Computed values

PBEsol run on monoclinic GdNbO₄, H_O (4-fold site), x_H = 3.12% finished: calculated largest energy gap near the Fermi level = 3.106 eV, calculated E_LUMO − E_HOMO = 0.186 eV; vs lab value: GdNbO4 (C2/c): optical gap = 4.93 eV (from a fit that allows for excitons, at an unstated temperature, by diffuse reflectance, on a powder)